zinc-blende Si0.5Ge0.5, -3.6% uniaxial deformation along [001] by DFT (r2SCAN) → atomic volume 21.0 Å^3/atom
C8H8Br4 (P21/c), at 1.5 GPa by PET-OMat-S+D3(BJ) (machine-learned potential) → atomic volume 11.9 Å^3/atom [expt.: C8H8Br4 (P21/c) at ambient pressure: volume = 13.40 Å³/atom (173 K, diffraction)]
orthorhombic Mo2Co3Al (Cmmm, No. 65), pressure: 6 GPa by DFT-PBEsol → atomic volume 11.9 Å^3/atom
α-AgGaO2 (R-3m) by DFT-PBEsol → atomic volume 11.9 Å^3/atom [expt.: AgGaO2 (Pna21): volume = 13.59 Å³/atom (293 K, diffraction)]
cubic Mg4La4Al3CdIn4 (P-43m, No. 215) by DFT-PBEsol → atomic volume 24.6 Å^3/atom
orthorhombic NbPt6Zn (Amm2, No. 38) by DFT-PBEsol → atomic volume 15.0 Å^3/atom
PtCo4Ni3 (Pmm2), +2% biaxial strain in the (010) plane by DFT-PBEsol → atomic volume 11.3 Å^3/atom
orthorhombic Zn4InPbSi2As8 (Amm2, No. 38) by SevenNet-l3i5 (machine-learned potential) → atomic volume 24.6 Å^3/atom